compound & space group & case & method & theoretical bandgap [eV] & observed \\
\hline
cubic spinel CdIn2O4 & - & - & HSE06+D3 & 2.65 & - \\
CsGdHgSe3 & Cmcm, No. 63 & - & r2SCAN+D4 & 1.88 & band gap 2.53 eV (orthorhombic, single crystal, (001) face) \\
rhombohedral B4C & - & - & PBE & 1.52 & band gap 2.1 eV (rhombohedral, 298 K, listed as direct) \\
anti-La2O3-type Mg3Sb2 & - & lattice parameters and atomic positions from r2SCAN+rVV10 & LAK & 0.50 & band gap 0.82 eV (0 K) \\
wurtzite MgTe & P63mc & on the r2SCAN+rVV10 structure & TASK & 4.85 & band gap 3.49 eV (β, wurtzite, direct) \\
ZnB12O14(OH)10 & P21/c, No. 14 & lattice parameters and atomic positions from r2SCAN+rVV10 & evGW0 & 9.93 & - \\
wurtzite-stannite Cu2CdGeS4 & - & geometry: r2SCAN & LC-ωPBE & 6.49 & band gap 2.05 eV (orthorhombic) \\
Pd3P2S8 & P-3m1, No. 164 & lattice parameters and atomic positions from r2SCAN+rVV10 & an optimally tuned hybrid with spin-orbit coupling & 3.11 & optical gap 2.2 eV (approximate value) \\
Pb2V2O5(SeO3)2 & P-1, No. 2 & geometry: r2SCAN & PBE0 & 4.41 & Pb2V2O5(SeO3)2 (triclinic): band gap 2.39 eV \\
Na2In2GeS6 & Cc & - & HSE06+D3 & 3.38 & band gap 3.17 eV (powder, 298 K, UV-vis diffuse reflectance) \\
Sr2SnSe5 & P21212, No. 18 & lattice parameters and atomic positions from r2SCAN+rVV10 & G0W0@HSE06 & 2.22 & - \\
K2FeGe3Se8 & P21, No. 4 & - & PBE0 & 3.03 & band gap 1.95 eV (monoclinic) \\